Simulation summary

We ran PET-OMAD-S (machine-learned potential) on InGaAlSb3 in Cm and found that its V/N is 30.6 A^3/atom. We ran SevenNet-0 (machine-learned potential) on LaYCu2O4 in P-3m1 and found that its V/N is 17.1 A^3/atom. We ran OFR2 on ZrGaSi in P-6m2 and found that its V/N is 16.8 A^3/atom. We ran DFT-LDA on Cd2MnI2Cl4 in C2/m and found that its V/N is 27.4 A^3/atom. We ran SOGGA11 on W2Nb2GeSi7 in P4mm and found that its V/N is 14.7 A^3/atom. When BaMg2Ag4 in I4/mmm is calculated with vdW-DF2, the V/N is 24.9 A^3/atom. When Sc3Pd2Ag in P4/mmm is calculated with MACE-MPA-0 (machine-learned potential), the V/N is 18.9 A^3/atom. We ran r²SCAN+SOC on In4AlPBi4 in I-4m2 and found that its V/N is 34.6 A^3/atom. We ran DFT (PBEsol) on TaNb2N5 in Cmc21 and found that its V/N is 12.7 A^3/atom. We ran rVV10 on MoTe2 in P-6m2 and found that its V/N is 27.3 A^3/atom. As measured, MoTe2 (P63/mmc) has a volume of 24.96 Å³/atom (diffraction). We ran r²SCAN+rVV10 on BaPb3O4 in I4mm ([100] axis strained uniaxially by +0.75%) and found that its V/N is 19.8 A^3/atom. When CuAgIn2Se4 in I-4 is calculated with r²SCAN0, the V/N is 26.2 A^3/atom.